Within PBEsol, wolframite-type nickel tungstate is found to have a maximum site-projected spin moment of 1.506 Bohr magnetons. Experimentally, it has an ordered moment of 2.25 μB (single crystal, for Ni, single-crystal neutron diffraction).
Pb3V2O7 (space group I4/mmm) was studied in HSE06, where its maximum site-projected spin moment equals 1.110 Bohr magnetons.
NiPtF6 (space group P312) was studied in HSE06, where its maximum site-projected spin moment equals 1.791 Bohr magnetons.
Within PBEsol+U, Mg3ZnV2O8 (space group R-3m) is found to have a maximum site-projected spin moment of 1.148 Bohr magnetons.
Within revM06, gamma-nickel orthosilicate is found to have a maximum site-projected spin moment of 1.754 Bohr magnetons. Experimentally, Ni2SiO4 (Pnma) has an ordered moment of 2.03 μB (for Ni, 2 K, neutron powder diffraction).
LiNbO3-type TiMnO3 (P = 2.5 GPa) was studied in PBEsol, where its maximum site-projected spin moment equals 4.039 Bohr magnetons. When TiMnO3 (R3c) at ambient pressure is measured, the ordered moment is 3.9 μB (for Mn, at 2 K, by neutron diffraction).
Within rev-vdW-DF2, MnCl3 (space group R-3) is found to have a maximum site-projected spin moment of 3.671 Bohr magnetons.
Sr2CuCrO3S (space group Pmmn) (UUDD spin arrangement) was studied in HSE06, where its maximum site-projected spin moment equals 2.767 Bohr magnetons.
Within r2SCAN, Bi3CrNbO9 (space group P21) is found to have a maximum site-projected spin moment of 2.100 Bohr magnetons.
Cs2PuO2F4 (space group C2/m) was studied in TASK, where its maximum site-projected spin moment equals 2.522 Bohr magnetons.
HfCrRuAl (space group F-43m) (under biaxial strain of +0.8% in the (111) plane) was studied in WC, where its maximum site-projected spin moment equals 2.786 Bohr magnetons.
Within HSE06, LiMgFeO3 (space group Imm2) (+0.75% uniaxial strain along [001]) is found to have a maximum site-projected spin moment of 4.165 Bohr magnetons.
Cr2Se2ClI (space group Pmm2) (under biaxial strain of +2% in the (001) plane) was studied in rev-vdW-DF2, where its maximum site-projected spin moment equals 3.016 Bohr magnetons, its strain energy equals 6.555 meV per atom and its average in-plane stress (σxx + σyy)/2 (tensile > 0) equals 2.175 GPa.
Within LDA, alpha-oxygen (space group C2/m) (-1% uniaxial strain parallel to [010]) is found to have a maximum site-projected spin moment of 1.000 Bohr magnetons.
CsInVCl6 (space group P312) (spins parallel) was studied in LDA, where its maximum site-projected spin moment equals 2.564 Bohr magnetons.
Within HSE06, Cr3NbV2N6 (space group P3m1) (remark: doubtful) is found to have a maximum site-projected spin moment of 2.742 Bohr magnetons.
Mg2CrN3 (space group C2/c) (in the Mg2WN3 lattice) was studied in r2SCAN, where its maximum site-projected spin moment equals 1.056 Bohr magnetons.
MgV2O5 (space group Cmcm) (+1.12% shear strain between [001] and [100]) was studied in r2SCAN, where its maximum site-projected spin moment equals 1.024 Bohr magnetons, its strain energy equals 0.454 meV per atom and its σ_shear equals 0.984 GPa.
Within PBEsol, NiSnCl6 (space group R-3) is found to have a maximum site-projected spin moment of 1.373 Bohr magnetons.
MnCoSn2 (space group P6/mmm) (ferromagnetic alignment) was studied in r2SCAN (remark: doubtful: the run may have ended in a false, metastable or unconverged electronic or spin state), where its maximum site-projected spin moment equals 2.922 Bohr magnetons.
perovskite thallium manganese fluoride was studied in HSE06, where its maximum site-projected spin moment equals 4.619 Bohr magnetons. In experiments on it, the ordered moment is 4.9 μB (for Mn, neutron powder diffraction).
Within HSE06, Ag2CoGeSe4 (space group Pmn2_1) (UUDD spin arrangement) is found to have a maximum site-projected spin moment of 2.394 Bohr magnetons.
NiB2O4 (space group C2/c) (spins up-down-up-down) was studied in WC, where its maximum site-projected spin moment equals 1.574 Bohr magnetons and its total energy relative to the ferromagnetically initialised calculation equals -0.628 meV per Ni atom.
Within HSE03, Mo2AuSe4 (space group Fd-3m) (remark: not the ground state) is found to have a maximum site-projected spin moment of 2.453 Bohr magnetons.